Calculated properties

* VTiO4 (I-4m2), (001)-plane biaxial strain: +1.5%: LAK magnetic moment 0.17 μB/atom
* scandium dodecaboride (Fm-3m), under 6 GPa: BEEF-vdW atomic volume 7.6 A^3/atom; vs measured: ScB12 (Fm-3m) at ambient pressure: volume = 7.80 Å³/atom (diffraction)